Relaxed structures from a DFT study of interstitial Ti in BN (F-43m); neutral

They can include metastable forms, forms that only their symmetry keeps from distorting, and reference structures, such as a clean host or a free molecule. Many lattices were held, and may come from another functional.

A supercell with the defect (32 B, 32 N and 1 Ti atoms), relaxed in r2SCAN:
65
Lattice="0 7.2267 0 -7.2267 0 0 0 0 7.2267" pbc="T T T"
B -3.596 0.045 0.027
B -1.808 1.808 0.002
B -7.182 3.63 0.027
B -3.548 3.678 0.026
B -5.418 5.418 0.002
B -5.156 2.071 0.264
N -2.673 0.913 0.939
N -0.873 2.701 0.894
N -2.686 4.541 0.914
N -6.314 4.553 0.939
N -0.951 6.275 0.9
N -4.526 6.353 0.894
N -6.125 1.101 1.082
N -4.358 2.869 1.062
B -5.393 0.045 1.824
B -1.809 0.003 1.795
B -7.182 1.834 1.823
B -1.782 3.612 1.805
B -7.224 5.417 1.795
B -3.615 5.445 1.805
B -3.548 1.832 1.872
B -5.394 3.678 1.872
N -4.481 0.913 2.747
N -0.917 0.888 2.666
N -6.314 2.746 2.747
N -2.686 2.72 2.734
N -4.506 4.541 2.734
N -0.901 4.505 2.699
N -6.338 6.309 2.666
N -2.721 6.326 2.699
B -0.065 7.161 3.511
B -3.625 0.003 3.61
B -5.418 1.808 3.612
B -1.837 1.793 3.583
B -7.224 3.602 3.61
B -3.615 3.612 3.638
B -5.433 5.39 3.583
B -1.835 5.392 3.585
N -6.421 0.805 4.358
N -2.754 0.888 4.503
N -4.526 2.701 4.547
N -0.952 2.706 4.468
N -6.338 4.472 4.503
N -2.721 4.505 4.519
N -4.52 6.275 4.468
N -0.958 6.269 4.462
B -0.283 1.602 5.137
B -5.624 6.944 5.137
B -1.809 3.602 5.423
B -0.065 5.318 5.355
B -3.625 5.417 5.423
B -1.908 7.161 5.355
B -3.596 1.834 5.465
B -5.393 3.63 5.465
N -1.062 0.805 6.225
N -6.421 6.165 6.225
N -2.673 2.746 6.333
N -0.917 4.472 6.308
N -4.481 4.553 6.333
N -2.754 6.309 6.308
Ti -6.251 0.975 6.395
N -4.337 1.101 6.521
N -6.125 2.889 6.521
B -0.283 6.944 7.022
B -1.837 5.39 7.213

A supercell with the defect (108 B, 108 N and 1 Ti atoms), relaxed in r2SCAN:
217
Lattice="0 10.84 0 -10.84 0 0 0 0 10.84" pbc="T T T"
B -7.194 0.06 0.045
B -5.395 1.829 0.023
B -10.78 3.645 0.045
B -3.6 3.619 0.003
B -7.133 3.707 0.044
B -9.011 5.444 0.023
B -5.391 5.449 0.01
B -7.22 7.24 0.003
B -8.751 2.089 0.282
N -2.708 0.896 0.894
N -4.492 2.725 0.918
N -0.873 2.699 0.892
N -2.696 4.514 0.904
N -6.262 4.578 0.935
N -8.115 6.348 0.918
N -4.505 6.335 0.909
N -0.903 6.32 0.904
N -9.944 8.131 0.894
N -6.326 8.144 0.904
N -2.734 8.105 0.898
N -4.52 9.937 0.904
N -0.965 9.874 0.895
N -8.141 9.967 0.892
N -6.265 0.928 0.966
N -9.912 4.574 0.966
N -9.721 1.118 1.095
N -7.947 2.893 1.086
B -5.398 0.011 1.829
B -1.808 0 1.797
B -8.988 0.06 1.839
B -3.6 1.81 1.813
B -10.78 1.852 1.839
B -5.38 3.64 1.833
B -1.787 3.608 1.802
B -10.829 5.441 1.829
B -3.598 5.426 1.81
B -7.2 5.46 1.833
B -9.03 7.24 1.813
B -5.414 7.242 1.81
B -1.809 7.22 1.801
B -3.62 9.031 1.801
B 0 9.031 1.797
B -7.232 9.053 1.802
B -7.133 1.851 1.9
B -8.989 3.707 1.9
N -4.498 0.907 2.724
N -0.885 0.905 2.695
N -2.696 2.71 2.708
N -4.493 4.531 2.725
N -0.896 4.521 2.714
N -9.932 6.342 2.724
N -6.309 6.347 2.725
N -2.705 6.323 2.709
N -8.129 8.144 2.708
N -4.517 8.135 2.709
N -0.905 8.126 2.699
N -6.319 9.944 2.714
N -2.713 9.934 2.699
N -9.935 9.954 2.695
N -8.067 0.928 2.768
N -6.262 2.741 2.771
N -9.912 2.773 2.768
N -8.099 4.578 2.771
B -7.204 0.011 3.635
B 0.001 0 3.596
B -9.011 1.829 3.638
B -5.391 1.817 3.642
B -1.798 1.804 3.601
B -10.829 3.635 3.635
B -3.598 3.617 3.619
B -9.023 5.449 3.642
B -5.407 5.433 3.626
B -1.803 5.417 3.61
B -7.223 7.242 3.619
B -3.614 7.226 3.608
B -0.002 7.226 3.607
B -9.036 9.041 3.601
B -5.423 9.037 3.61
B -1.813 9.026 3.596
B -3.614 10.838 3.607
B -7.2 3.64 3.653
N -9.935 0.904 4.512
N -6.309 0.907 4.536
N -2.72 0.898 4.497
N -8.115 2.725 4.542
N -4.505 2.715 4.529
N -0.903 2.71 4.514
N -9.932 4.53 4.536
N -6.309 4.531 4.541
N -2.705 4.515 4.517
N -8.125 6.335 4.529
N -4.514 6.326 4.519
N -0.906 6.315 4.509
N -9.942 8.12 4.497
N -6.325 8.135 4.517
N -2.719 8.121 4.502
N -8.129 9.937 4.514
N -4.525 9.933 4.509
N -0.916 9.924 4.489
B -7.22 1.81 5.433
B -3.625 1.803 5.408
B -0.012 1.797 5.402
B -9.03 3.619 5.433
B -5.414 3.617 5.435
B -1.809 3.608 5.413
B -7.223 5.426 5.435
B -3.614 5.415 5.419
B -0.002 5.414 5.419
B -9.037 7.215 5.408
B -5.425 7.226 5.419
B -1.818 7.208 5.401
B -7.232 9.031 5.413
B -3.632 9.021 5.401
B -0.018 9.002 5.377
B -9.042 10.828 5.402
B -5.426 10.838 5.419
B -1.838 10.822 5.377
N -8.139 0.896 6.325
N -4.536 0.898 6.313
N -0.954 0.877 6.262
N -9.944 2.7 6.325
N -6.326 2.71 6.338
N -2.735 2.704 6.299
N -8.129 4.514 6.338
N -4.517 4.515 6.328
N -0.905 4.506 6.32
N -9.942 6.303 6.313
N -6.325 6.323 6.328
N -2.719 6.308 6.315
N -8.136 8.105 6.299
N -4.531 8.121 6.315
N -0.924 8.097 6.291
N -9.963 9.886 6.262
N -6.334 9.934 6.32
N -2.742 9.915 6.291
B -0.084 10.756 7.11
B -7.236 0 7.225
B -9.046 1.794 7.213
B -5.432 1.804 7.235
B -1.869 1.787 7.164
B -7.232 3.608 7.246
B -3.62 3.608 7.225
B 0 3.604 7.225
B -9.036 5.408 7.235
B -5.423 5.417 7.23
B -1.813 5.402 7.22
B -7.232 7.22 7.225
B -3.632 7.208 7.215
B -0.018 7.184 7.195
B -9.053 8.97 7.164
B -5.438 9.027 7.22
B -1.854 8.986 7.179
B -3.656 10.822 7.195
N -10.051 0.789 7.963
N -6.339 0.905 8.148
N -2.772 0.877 8.079
N -4.52 2.71 8.13
N -0.965 2.701 8.068
N -9.935 4.501 8.148
N -6.319 4.521 8.137
N -2.713 4.506 8.128
N -8.129 6.32 8.13
N -4.525 6.315 8.127
N -0.916 6.296 8.118
N -9.963 8.068 8.079
N -6.334 8.126 8.128
N -2.742 8.097 8.109
N -8.139 9.874 8.068
N -4.544 9.924 8.118
N -0.975 9.865 8.059
N -8.141 2.699 8.161
B -0.293 1.592 8.74
B -9.247 10.546 8.74
B -0.084 8.916 8.949
B -1.924 10.756 8.949
B -5.437 0 9.034
B -3.631 1.797 9.021
B -5.398 3.635 9.044
B -1.808 3.604 9.033
B -7.204 5.441 9.044
B -3.614 5.414 9.031
B 0.001 5.402 9.034
B -9.042 7.209 9.021
B -5.426 7.226 9.031
B -1.838 7.184 9.015
B -7.236 9.031 9.033
B -3.656 9.002 9.015
B -7.195 1.851 9.094
B -8.988 3.645 9.094
N -1.071 0.789 9.823
N -10.051 9.769 9.823
N -4.522 0.904 9.938
N -2.708 2.7 9.93
N -4.498 4.53 9.941
N -0.885 4.501 9.939
N -9.935 6.318 9.938
N -6.309 6.342 9.941
N -2.72 6.304 9.931
N -8.139 8.131 9.93
N -4.536 8.12 9.931
N -0.954 8.068 9.91
N -2.772 9.886 9.91
N -6.339 9.954 9.939
Ti -9.859 0.981 10.015
N -6.266 2.773 9.962
N -8.067 4.574 9.962
N -7.939 1.118 10.152
N -9.721 2.901 10.152
B -0.293 10.547 10.627
B -1.821 1.794 10.827
B -1.798 5.408 10.838
B -3.625 7.215 10.836
B -0.012 7.209 10.831
B -9.046 9.019 10.827
B -5.432 9.041 10.838
B -1.869 8.97 10.82
B -3.631 10.828 10.831

A supercell with the defect (32 B, 32 N and 1 Ti atoms), relaxed in HSE06 with r2SCAN's correction to the forces for the k-mesh:
65
Lattice="0 7.1949 0 -7.1949 0 0 0 0 7.1949" pbc="T T T"
B -3.579 0.043 0.027
B -1.8 1.8 0.001
B -7.151 3.615 0.027
B -3.534 3.66 0.024
B -5.394 5.394 0.001
B -5.135 2.059 0.26
N -2.663 0.906 0.935
N -0.872 2.687 0.891
N -6.288 4.531 0.935
N -2.675 4.519 0.911
N -0.948 6.246 0.899
N -4.507 6.322 0.891
N -6.101 1.093 1.075
N -4.339 2.855 1.059
B -5.368 0.043 1.815
B -1.801 0.001 1.787
B -7.151 1.826 1.815
B -1.775 3.595 1.795
B -7.193 5.393 1.787
B -3.599 5.419 1.795
B -3.534 1.823 1.86
B -5.371 3.66 1.86
N -4.463 0.906 2.735
N -0.915 0.884 2.655
N -6.288 2.731 2.735
N -2.675 2.707 2.723
N -4.487 4.519 2.723
N -0.898 4.484 2.688
N -6.31 6.279 2.655
N -2.71 6.296 2.688
B -0.066 7.128 3.495
B -3.608 0.001 3.593
B -5.394 1.8 3.594
B -1.828 1.784 3.566
B -7.193 3.586 3.593
B -3.599 3.595 3.619
B -5.41 5.366 3.566
B -1.827 5.367 3.567
N -6.394 0.8 4.341
N -0.948 2.695 4.45
N -4.499 6.246 4.45
N -0.954 6.24 4.444
N -2.743 0.884 4.484
N -4.507 2.687 4.526
N -6.31 4.451 4.484
N -2.71 4.484 4.5
B -0.284 1.589 5.11
B -5.605 6.91 5.11
B -0.066 5.294 5.329
B -1.9 7.128 5.329
B -3.579 1.826 5.438
B -5.368 3.615 5.438
B -1.801 3.586 5.397
B -3.608 5.393 5.397
N -1.057 0.8 6.199
N -6.394 6.137 6.199
N -2.663 2.731 6.306
N -4.463 4.531 6.306
N -0.914 4.451 6.283
N -2.743 6.279 6.283
Ti -6.227 0.967 6.364
N -4.323 1.093 6.492
N -6.101 2.871 6.492
B -0.284 6.91 6.985
B -1.828 5.366 7.18

A supercell with the defect (32 B, 32 N and 1 Ti atoms), relaxed in PBEsol with r2SCAN's correction to the forces for the k-mesh:
65
Lattice="0 7.2134 0 -7.2134 0 0 0 0 7.2134" pbc="T T T"
B -3.588 0.04 0.026
B -1.802 1.805 0
B -7.172 3.624 0.026
B -3.543 3.669 0.022
B -5.408 5.41 0
B -5.15 2.063 0.26
N -2.671 0.908 0.936
N -0.875 2.695 0.894
N -6.304 4.542 0.936
N -2.683 4.529 0.914
N -4.518 6.337 0.894
N -0.953 6.26 0.906
N -6.119 1.094 1.077
N -4.351 2.862 1.061
B -5.381 0.04 1.82
B -1.806 0 1.792
B -7.172 1.831 1.82
B -1.781 3.604 1.8
B -7.212 5.407 1.792
B -3.608 5.432 1.8
B -3.543 1.826 1.865
B -5.386 3.669 1.865
N -4.475 0.908 2.741
N -0.916 0.887 2.662
N -6.304 2.737 2.741
N -2.683 2.714 2.729
N -4.499 4.53 2.729
N -0.9 4.496 2.695
N -6.326 6.296 2.662
N -2.717 6.313 2.695
B -0.065 7.148 3.507
B -3.616 0 3.603
B -5.407 1.805 3.606
B -1.831 1.789 3.577
B -7.212 3.597 3.603
B -3.608 3.604 3.627
B -5.423 5.381 3.577
B -1.831 5.381 3.577
N -6.407 0.805 4.357
N -2.75 0.887 4.496
N -4.518 2.695 4.537
N -0.953 2.706 4.46
N -6.326 4.462 4.496
N -2.717 4.496 4.512
N -4.506 6.26 4.46
N -0.955 6.257 4.457
B -0.289 1.595 5.119
B -5.618 6.923 5.119
B -0.065 5.311 5.343
B -1.901 7.147 5.343
B -3.588 1.831 5.449
B -5.382 3.624 5.449
B -1.806 3.597 5.409
B -3.616 5.407 5.409
N -1.055 0.805 6.218
N -6.408 6.158 6.218
N -2.671 2.737 6.321
N -4.476 4.542 6.321
N -0.916 4.462 6.3
N -2.75 6.296 6.3
Ti -6.242 0.971 6.382
N -4.336 1.092 6.506
N -6.12 2.876 6.506
B -0.289 6.924 7.004
B -1.831 5.381 7.199
